Nb2VAlN2 (Imm2) by HISS (remark: doubtful: the average over energy may be far from the value at the Fermi level itself, and can even change the other way) → average DOS within approximately ±0.2 eV of the Fermi level 0.384 states/eV per atom
YNiP₂ (I4̄m2) by HSE06 → calculated band gap 0.00 eV
GeSi2 (P-3m1), +1% biaxial strain in the (0001) plane by PBEsol → calculated minimum direct band gap 0.913 eV
Au₃Zn (P4/mmm) by LDA → C13 202.9 GPa, C33 205.1 GPa, C44 88.19 GPa, ν_VRH 0.420, aggregate compressional wave velocity V_P 3.799 km s⁻¹, S-wave velocity of the polycrystalline material 1.412 km s⁻¹
CdNiOS (P4/nmm) by r²SCAN → volume per atom 15.4 Å^3/atom
VIrRh (P63/mmc) by r²SCAN → volume per atom 13.7 Å^3/atom
Ta₂PtAl₃ (R3̄m), same cell size and shape as Ta₂CoAl₃ by rVV10 → average DOS within approximately ±0.2 eV of the Fermi level 0.418 states/eV per atom
Ga₂TeS₅ (P1) by PBEsol → electron effective mass m* 0.61 m_0
TaNb₃As₄ (C2) by r²SCAN → S-wave velocity of the polycrystalline material 3.301 km s⁻¹, elastic Debye temperature θ_D 420.8 K
SnCuP (P6̄2m) by PET-OMAD-S (machine-learned potential) → frequency of the lowest Γ-point optical mode (negative values denote imaginary frequencies) -58.02 cm-1
YCuGa₂Al₄ (P4/mmm) by r²SCAN → electrical resistivity at 300 K 34.4 μΩ-cm
Sr₄Sb₂O (I4mm), same cell size and shape as Sr₄Bi₂O by PBEsol → calculated band gap 0.97 eV
MgAgSe₂O₆ (C2/m) by rMS-RPBEl → volume per atom 15.9 Å^3/atom
Zr₃HfZn₄ (P4/mmm) by MACE-MPA-0 (machine-learned potential) → volume per atom 18.4 Å^3/atom
Co₂AlSi₂ (P3̄m1), biaxially strained by +1.5% in the (101̄0) plane by PBEsol → average DOS within approximately ±0.2 eV of the Fermi level 0.295 states/eV per atom, strain energy 6.956 meV/atom, mean in-plane normal stress in the tension-positive convention 5.999 GPa
RbCrS₂ (R3m) by PBEsol → volume per atom 20.8 Å^3/atom
LaCuSi (P6₃/mmc) by MVS → average DOS within approximately ±0.2 eV of the Fermi level 0.355 states/eV per atom
Sn₇Si (R3m), +1.5% biaxial strain in (112̄0), no Poisson relaxation by optB88-vdW → average DOS within approximately ±0.2 eV of the Fermi level 0.094 states/eV per atom
PdIn₂SnBi (P3m1) by r²SCAN (remark: without LO-TO splitting) → maximum zone-center phonon frequency (no LO-TO splitting) 159 cm-1
As₂OS₂ (P1) by PBEsol+D3(BJ) (remark: doubtful: it relaxed to a cell whose proportions differ from the given one's by over 8%) → electron effective mass m* 0.12 m_0
CrNi₄ (I4/m) by PBEsol → bulk modulus 252 GPa
rhombohedral Bi, uniaxial strain ∥ [11̄00]: -1.5% by HSE12s → average DOS within approximately ±0.2 eV of the Fermi level 0.051 states/eV per atom, strain energy 1.424 meV/atom, uniaxial tensile stress (negative in compression) -0.822 GPa
CaGa₂TiO₆ (R3) by r²SCAN → calculated band gap 3.69 eV
Sr₃Ca₃GeO₈ (C2/m), biaxially strained by -3% in the (001) plane by r2SCAN+D3(BJ) → strain energy 23.38 meV/atom, mean in-plane normal stress in the tension-positive convention -8.814 GPa
FeTe₅ (C2/m) by HSE06 (remark: doubtful) → calculated band gap 0.00 eV
PbHOBr (P63mc) by HSE06 → heat of formation -1.07 eV/atom
Cs₃RbSe₂ (P4̄m2) by PET-OMAD-S (machine-learned potential) → frequency of the lowest Γ-point optical mode (negative values denote imaginary frequencies) 37.19 cm-1
Ti₂Co₃NiAl₆ (I4mm) by HISS → volume per atom 12.7 Å^3/atom
BaLaCuS₂Se (Cmcm) by RS-DDH → calculated band gap 2.40 eV
CO₂ (R3̄m), at p = 1.5 GPa by PBEsol+D3(BJ) → volume per atom 11.9 Å^3/atom [lab value: CO2 (Pa-3) at ambient pressure: volume = 14.82 Å³/atom (150 K, diffraction)]
Hf₂ZrVN₄ (Pmmm) by r2SCAN+D3(BJ) → average DOS within approximately ±0.2 eV of the Fermi level 0.268 states/eV per atom, spin polarization near the Fermi level -5.58 %, largest on-site spin moment 1.931 μB
HfSi₃C₄ (P4̄m2) by GFN1-xTB (tight binding) (remark: doubtful: the cell is unstable against strain in DFT) → G_Hill 53.72 GPa, E_VRH 145.5 GPa, C11 335.1 GPa, C12 59.67 GPa, C13 118.5 GPa, C33 239.0 GPa